Simulation summary

formula  symmetry  case  theory  remark  result  expt.
rhombohedral barium titanate  R3m  biaxially strained by +1% in the (0001) plane  PET-MAD-S 1.6+D3(BJ) (machine-learned potential)  -  volume 13 Å³/atom  unstrained BaTiO3 (R3m): volume = 12.84 Å³/atom (diffraction)
H$_{2}$NiSO$_{5}$  C2/c  +1% [001] uniaxial strain  PBE  -  volume 10 Å³/atom  unstrained H2NiSO5 (C2/c): volume = 9.50 Å³/atom (193 K, diffraction)
CuAuGe2  Pmn21  on the lattice of IrAuGe2  PBEsol  -  computed band gap 0.0 eV  -
TiWC$_{2}$  R-3m  -  MACE-MPA-0 (machine-learned potential)  -  volume 10 Å³/atom  -
TaWMo$_{3}$N$_{5}$  P3m1  -  MS2  doubtful: it includes the strain energy of another functional's geometry  formation energy -0.4 eV/atom  -
cesium iodide  Fm-3m  biaxially strained by -1.5% in the (001) plane  PBE+D3(BJ)  -  computed smallest direct gap 4.002 eV  unstrained CsI (B2 (CsCl-type), Pm-3m): band gap = 6.3 eV
AlB$_{2}$As$_{3}$  P3m1  biaxially strained by -0.8% in the (0001) plane  LDA  -  density of states within about 0.4 eV of the Fermi level 0.207 states/eV per atom; energy relative to the unstrained cell 2.098 meV/atom; mean in-plane stress, positive in tension -2.509 GPa  -
Cu4SbAs  P4mm  +0.75% biaxial strain in the (001) plane  PBE  -  computed band gap 0.0 eV  -
TiNbN$_{2}$  P4/mmm  -  SCAN  doubtful: the k-mesh, or the interpolation on it, may be too coarse  density of states within about 0.2 eV of the Fermi level 0.461 states/eV per atom; mean Fermi velocity 7.748 10⁵ m/s  -
HfW$_{2}$TaO$_{8}$  P2/m  -  PBEsol  -  density of states within about 0.4 eV of the Fermi level 0.477 states/eV per atom  -
TiHfSi$_{2}$  Pmm2  keeping the TiTaSi$_{2}$ lattice  rSCAN  -  computed band gap 0.0 eV  -
SnCdSeTe  R3m  -  r2SCAN  -  density of states within about 0.2 eV of the Fermi level 0.074 states/eV per atom  -
La$_{2}$YAl$_{3}$O$_{9}$  P4/mmm  biaxially strained by -0.75% in the (001) plane  PBE  -  energy relative to the unstrained cell 1.448 meV/atom; mean in-plane stress, positive in tension -2.914 GPa  -
HAuO$_{2}$  Pnnm  P = 10 GPa  PBE  -  volume 10 Å³/atom  -
GeSi4C4Sn  P3m1  at 4 GPa  r2SCAN+rVV10  -  volume 13 Å³/atom  -
Pb3HfTi2O9  Pmm2  -  PBEsol  -  formation energy -2.5 eV/atom  -